DFT results

According to PBEsol, at 300 K with vibrations, Li₂BiSe₂Br (R3m) has a vibrationally corrected PBEsol equilibrium volume at 300 K of 25.24 Å^3/atom.
According to PBEsol, at 300 K with vibrations, BaSi2 (R-3m) has a vibrationally corrected PBEsol equilibrium volume at 300 K of 26.69 Å^3/atom. In the lab, BaSi2 (P-3m1) shows a volume of 25.20 Å³/atom (diffraction).
According to PBEsol, at 300 K with vibrations, Tm₄IrHg₃ (P4/mmm) has a vibrationally corrected PBEsol equilibrium volume at 300 K of 22.48 Å^3/atom.
At the PBEsol, at 300 K with vibrations level, Ac₄PdTl₁₂ (Im3̄m) shows a vibrationally corrected PBEsol equilibrium volume at 300 K of 28.85 Å^3/atom.
According to PBEsol, at 300 K with vibrations, MgVFe4Si2 (P4/mmm) has a vibrationally corrected PBEsol equilibrium volume at 300 K of 11.05 Å^3/atom.
According to PBEsol, at 300 K with vibrations, PdAg5CdIn (P4/mmm) has a vibrationally corrected PBEsol equilibrium volume at 300 K of 17.38 Å^3/atom.
At the PBEsol, at 300 K with vibrations level, Ni₃RuAl₄ (Im3̄m) shows a vibrationally corrected PBEsol equilibrium volume at 300 K of 12.28 Å^3/atom.
At the PBEsol, at 300 K with vibrations level, LiMgGa4 (P-6m2) shows a vibrationally corrected PBEsol equilibrium volume at 300 K of 17.98 Å^3/atom.
At the PBEsol, at 300 K with vibrations level, Zr₅Si₃B (P6₃/mcm) shows a vibrationally corrected PBEsol equilibrium volume at 300 K of 17.18 Å^3/atom.
According to PBEsol, at 300 K with vibrations, Sc₃B₂N₃ (Cmmm) has a vibrationally corrected PBEsol equilibrium volume at 300 K of 10.12 Å^3/atom.
According to PBEsol, at 300 K with vibrations, Tb₂GeTe (R3̄m) has a vibrationally corrected PBEsol equilibrium volume at 300 K of 26.90 Å^3/atom.
According to PBEsol, at 300 K with vibrations, ZrOsSb (F-43m) has a vibrationally corrected PBEsol equilibrium volume at 300 K of 21.05 Å^3/atom.